Simulation summary

## ThCr2Si2-type Co2LaSi2
DFT-PBEsol results
theoretical density: 6.672 g/cm³
avg. NN distance rNN: 2.435 Å
lattice constant a: 3.923 Å
c-axis lattice parameter: 10.12 Å
average of the 16 shortest interatomic distances from the La site: 3.153 Å
experimental value: a = 4.018, c = 10.08 Å (diffraction)

## GeAsS3 (C2/m)
r2SCAN+rVV10 results
theoretical density: 3.543 g/cm³
avg. NN distance rNN: 2.287 Å
lattice constant a: 13.59 Å
b: 3.534 Å
c-axis lattice parameter: 9.609 Å
interaxial angle β in the conventional cell: 98.05 deg
experimental value: GeAsS3 (amorphous): density = 3.07 g/cm³

## InCoFe (P63/mmc)
DFT-PBEsol results
theoretical density: 9.222 g/cm³
avg. NN distance rNN: 2.516 Å
lattice constant a: 4.313 Å
c-axis lattice parameter: 5.133 Å
average of the 11 shortest interatomic distances from the In site: 2.674 Å

## Cu3Mo (Pm-3n)
DFT-r2SCAN results
theoretical density: 8.893 g/cm³
avg. NN distance rNN: 2.444 Å
lattice constant a: 4.748 Å
closest interatomic contact involving molybdenum: 2.654 Å

## Al4Ta2Sc (I4/mmm)
DFT-r2SCAN results
theoretical density: 6.923 g/cm³
avg. NN distance rNN: 2.707 Å
lattice constant a: 6.749 Å
c-axis lattice parameter: 5.422 Å
average of the 9 shortest interatomic distances from the Al site: 2.795 Å

## Hg3STe2 (P3m1)
DFT-PBEsol results
theoretical density: 7.806 g/cm³
avg. NN distance rNN: 2.686 Å
lattice constant a: 4.461 Å
c-axis lattice parameter: 21.95 Å
average of the 4 shortest interatomic distances from the Hg site: 2.740 Å

## AlGa4Sb2As3 (Imm2)
DFT-r2SCAN results
theoretical density: 5.100 g/cm³
avg. NN distance rNN: 2.525 Å
lattice constant a: 4.151 Å
b: 4.154 Å
c-axis lattice parameter: 29.23 Å
average of the 4 shortest interatomic distances from the Sb site: 2.616 Å

## In3Ga4N3As4 (R3m)
DFT-r2SCAN results
theoretical density: 5.814 g/cm³
avg. NN distance rNN: 2.263 Å
lattice constant a: 3.797 Å
c-axis lattice parameter: 66.24 Å
average of the 4 shortest interatomic distances from the N site: 2.212 Å

## PtSrF6 (Fm-3m), (001) in-plane biaxial strain of +3%
DFT-HSE06 results
theoretical density: 3.822 g/cm³
avg. NN distance rNN: 1.997 Å
minimum first-shell coordination distance d_min of Sr: 2.383 Å
distance from strontium to the furthest atom in its first coordination sphere: 2.520 Å
ε⊥ (normal to the (001) plane): -0.502 %

## Zn2Pb2SeTe3 (P3m1)
r2SCAN+rVV10 results
theoretical density: 5.869 g/cm³
avg. NN distance rNN: 2.729 Å
lattice constant a: 4.202 Å
average of the 3 shortest interatomic distances from the Pb site: 2.974 Å

## Mg2KBO3F2 (R32)
DFT-PBEsol results
theoretical density: 2.069 g/cm³
avg. NN distance rNN: 1.762 Å
lattice constant a: 4.889 Å
c-axis lattice parameter: 21.45 Å
average of the 4 shortest interatomic distances from the Mg site: 1.920 Å

## Cd3Ru2Y (P6/mmm)
DFT-r2SCAN results
theoretical density: 8.744 g/cm³
avg. NN distance rNN: 2.823 Å
lattice constant a: 5.461 Å
c-axis lattice parameter: 4.619 Å
average of the 8 shortest interatomic distances from the Cd site: 2.764 Å

## W2TaC (Cmmm)
DFT-PBEsol results
theoretical density: 16.61 g/cm³
avg. NN distance rNN: 2.119 Å
lattice constant a: 4.549 Å
b: 8.287 Å
c-axis lattice parameter: 2.974 Å
average of the 2 shortest interatomic distances from the W site: 2.067 Å

## ScY3S4 (Pm-3m)
DFT-PBEsol results
theoretical density: 4.662 g/cm³
avg. NN distance rNN: 2.696 Å
lattice constant a: 5.391 Å
average of the 6 shortest interatomic distances from the Y site: 2.696 Å

## Al5NiWTi (P2)
DFT-r2SCAN results
theoretical density: 6.079 g/cm³
avg. NN distance rNN: 2.625 Å
lattice constant a: 4.862 Å
b: 5.301 Å
c-axis lattice parameter: 4.982 Å
interaxial angle β in the conventional cell: 115.2 deg

## Sn3As2Se6 (P-31m)
DFT-r2SCAN results
theoretical density: 5.471 g/cm³
avg. NN distance rNN: 2.813 Å
lattice constant a: 6.909 Å
c-axis lattice parameter: 7.195 Å
average of the 6 shortest interatomic distances from the As site: 2.756 Å